Calculated properties

MnCuCo2Pt2Ni2 (#123) by DFT-PBE -> crystal density 12.20 g/cm³, mean nearest-neighbor separation 2.535 Å, lattice constant a 3.774 Å, c-axis lattice parameter 14.22 Å, ⟨d⟩ from the Cu site to its 12 NNs 2.607 Å
VPtSSe3 (#156), [1-100]–[0001] shear strain: +4.5% by PBE+D3(BJ) -> mean nearest-neighbor separation 2.466 Å, smallest first-neighbour distance of selenium 2.485 Å, longest Se–neighbour distance in the first coordination sphere 2.563 Å
MnFePdNi5 (#123) by DFT-PBE -> magnetic moment 1.2 μB per atom
TaW6 (#12) by DFT-PBEsol -> volume 16 A^3/atom
IrSn4 (Ccce), +0.75% biaxial strain in the (001) plane by DFT-r2SCAN -> lattice constant a 6.391 Å, cell length b 11.75 Å, c-axis lattice parameter 6.250 Å, crystal density 9.439 g/cm³, mean nearest-neighbor separation 2.767 Å, smallest first-neighbour distance of iridium 2.767 Å
MgZn2O3 (#156), +3% biaxial strain in (10-10), no Poisson relaxation by HSE06@PBE -> calculated bandgap 2.8 eV [experimental value: MgZn2O3 (alloy, P63mc): band gap = 3.99 eV (film, optical transmission)]
Al4Se3S (#156) by DFT-PBEsol (remark: doubtful: it includes the strain energy of another functional's geometry) -> E_f -0.7 eV per atom
BaBeS4 (P21/c) by PET-MAD-S 1.6 (machine-learned potential) -> E_f -0.9 eV per atom